First-principles data

| compound | space group | system | functional | remark | result | measured |
|---|---|---|---|---|---|---|
| Hf2InN | R3m | - | r²SCAN | - | e-ph resistivity at 300 K (I ∥ ab) 19.52 uOhm cm; phonon-induced electrical resistivity in the c direction at 300 K 46.29 uOhm cm; e-ph coupling constant 0.352; 300 K electron mean free path 7.234 nm | - |
| SnSi2 | I-4m2 | - | LDA | - | cell volume per atom 24.3 A^3/atom | - |
| ordered CoNiAs0.25P0.75 | I4mm | pressure: 5 GPa | r²SCAN | without LO-TO splitting | top zone-centre optical mode 487 1/cm | - |
| Mo2WAl9 | Fmmm | - | r²SCAN | - | frequency of the lowest Γ-point optical mode (negative values denote imaginary frequencies) -69.29 1/cm | - |
| chalcopyrite-type CuPN2 | - | (110) in-plane biaxial strain of -2.4% | r²SCAN | without LO-TO splitting | top zone-centre optical mode 1051 1/cm | - |
| S | Cmcm | - | rVV10 | doubtful: it relaxed to a cell whose proportions differ from the given one's by over 8% | cell volume per atom 24.1 A^3/atom | S (Fddd): volume 25.32 Å³/atom (diffraction) |
| Ga3Al4N7 | R3m | - | PBEsol | - | computed smallest valence-to-conduction band gap at the same k-point 2.587 eV | - |
| Zr2N2S | I4/mmm | - | SG4 | without LO-TO splitting | top zone-centre optical mode 625 1/cm | - |
| Ge2O3 | R-3 | - | LDA | - | direction-averaged hole mass mh (harmonic mean) 0.714 m_e; Hill shear modulus 28.66 GPa; isotropic Young's modulus in the Voigt–Reuss–Hill (VRH) scheme 73.42 GPa; C11 233.4 GPa; C12 72.53 GPa | - |
| ZrNi2Si2 | I4/mmm | (001) in-plane biaxial strain of +2.4% | SevenNet-l3i5 (machine-learned potential) | - | elastic strain energy 8.896 meV per atom; average in-plane stress (tensile positive) 4.123 GPa | - |
| V2In3 | C2/m | - | HSE06 | - | frequency of the lowest Γ-point optical mode (negative values denote imaginary frequencies) 68.84 1/cm | - |
| ordered Sc0.5In0.5N | R-3m | - | PBEsol | - | cell volume per atom 11.9 A^3/atom | - |
| L21 Ru2MnGa | - | - | rev-vdW-DF2 | not the ground state | frequency of the lowest Γ-point optical mode (negative values denote imaginary frequencies) 222.4 1/cm | - |
| LiNa2BiBr6 | R3 | - | PET-MAD-S 1.6 (machine-learned potential) | - | Hill shear modulus 6.74 GPa; isotropic Young's modulus in the Voigt–Reuss–Hill (VRH) scheme 17.07 GPa; C11 27.40 GPa; C12 10.18 GPa; C13 5.70 GPa; C33 16.34 GPa | - |
| NaGaO2 | R-3m | +3% biaxial strain in the (0001) plane | r²SCAN | - | cell volume per atom 10.7 A^3/atom | unstrained NaGaO2 (Pna21): volume 13.12 Å³/atom (diffraction) |
| Sc2PdCuAl4 | Amm2 | - | PBEsol | - | cell volume per atom 16.5 A^3/atom | - |
| NaLa2NbO6 | R3 | - | EV93 | - | electron effective mass 3.08 m_e | - |
| HfSc2Ru3 | P4/mmm | - | PBEsol | without LO-TO splitting | top zone-centre optical mode 308 1/cm | - |
| Sr2CuO2I | R-3m | - | PBEsol | - | bulk elastic modulus 50 GPa | - |
| ZrPtIn | P63/mmc | - | PBEsol | - | bulk elastic modulus 149 GPa | - |
| TiPtAu | P4/nmm | - | PBEsol | without LO-TO splitting | top zone-centre optical mode 266 1/cm | - |
| MgYNi2Si2 | P-3m1 | - | PBEsol | - | average DOS within approximately ±0.2 eV of the Fermi level 0.506 states/eV per atom; Hill shear modulus 67.67 GPa; isotropic Young's modulus in the Voigt–Reuss–Hill (VRH) scheme 171.1 GPa; C11 243.8 GPa; C12 84.36 GPa; C13 69.31 GPa | - |
| Pd6CuAu2Zn3 | Cmmm | pressure: 10 GPa | r²SCAN | - | cell volume per atom 13.9 A^3/atom | - |
| Zr2As | P4/nmm | - | MACE-MPA-0 (machine-learned potential) | - | cell volume per atom 19.3 A^3/atom | - |